Simulation summary

- CaLiH3 (space group #221): PBEsol (remark: doubtful) mean high-frequency relative permittivity 5.470, mean long-wavelength refractive index 2.339
- ordered Sn0.5Si0.5O2 (space group #4): PBEsol mean high-frequency relative permittivity 3.141, mean long-wavelength refractive index 1.772
- RbKCs2S6 (space group #8): PBEsol mean high-frequency relative permittivity 4.135, mean long-wavelength refractive index 2.034
- spinel sodium molybdate: PBEsol mean high-frequency relative permittivity 2.940, mean long-wavelength refractive index 1.715, birefringence (ne − no) 0.000; vs experiment: refractive index 1.714 (powder, at 589 nm, grain immersion)
- Mg3CdO4 (space group P-43m): PBE+D3(BJ) mean high-frequency relative permittivity 3.590, mean long-wavelength refractive index 1.895, birefringence (ne − no) 0.000
- Sr2CaGa3Ge3H3 (space group R3): PBEsol (remark: doubtful) mean high-frequency relative permittivity 16.72, mean long-wavelength refractive index 4.090
- 3C-aluminum nitride: PBEsol mean high-frequency relative permittivity 4.606; vs experiment: electronic permittivity 4.2 (zinc blende)
- Ca6N2SbAs (space group #225): PBE (remark: doubtful) mean high-frequency relative permittivity 10.51